First-principles data

Compound, Symmetry, System, Functional, Result, expt.
Cr4Se4Cl3F, #160, -, DFT-r2SCAN, density 4.24 g/cc; E_compound − E_competing phases 55 meV atom⁻¹; cohesive energy of the solid 3.68 eV atom⁻¹, -
Li3SbS4, Cc, -, "a learned potential, which relaxed it where DFT didn't", volume from machine-learning force field relaxation without DFT refinement 21.48 Å3/atom; ΔEf (MLIP-only relaxation) -0.986 eV atom⁻¹; ΔE_hull from MLFF-only structural relaxation 37 meV atom⁻¹, -
iron palladium fluoride FePdF6, #12, -, r²SCAN+U, density 3.15 g/cc; E_compound − E_competing phases 59 meV atom⁻¹, -
EuZrS3, Pnma, -, DFT-r2SCAN, V/N 22.9 Å3/atom, "volume 22.28 Å³/atom (296 K, diffraction)"
cesium mercury nickel sulfide Cs2HgNi2S4, #69, -, DFT-r2SCAN, V/N 27.3 Å3/atom, -
MnPt2Cu, P4/mmm, -, DFT-r2SCAN, "maximum on-site magnetic moment 3.98 μB; Js 0.00 T; magnitude of the spin polarization at the Fermi level 0.0 %; lowest energy among non-FM spin configurations, referenced to FM -159 meV per magnetic atom", -
O3-NaScO2, -, -, DFT-HSE06, net magnetic moment μ 0.00 μB/atom, -
RhPdAs, Pnma, compare: mixture, DFT (LDA), V0 (LDA) 14.37 Å3/atom; E_form calculated within the LDA -0.470 eV atom⁻¹, -
RhI2F, #71, -, "the learned potential PET-MAD, at its own relaxed structure and not DFT's", volume from machine-learning force field relaxation without DFT refinement 27.12 Å3/atom; ΔEf (MLIP-only relaxation) -0.753 eV atom⁻¹; ΔE_hull from MLFF-only structural relaxation 95 meV atom⁻¹, -
Hf2AsTe, R3m, -, DFT-r2SCAN, net magnetic moment μ 0.00 μB/atom, -
CsMn4AsS3, #38, -, DFT-r2SCAN, "maximum on-site magnetic moment 3.91 μB; Js 0.00 T; lowest energy among non-FM spin configurations, referenced to FM -473 meV per magnetic atom", -
UZrN2, I41/amd, -, DFT-r2SCAN, V/N 13.4 Å3/atom, -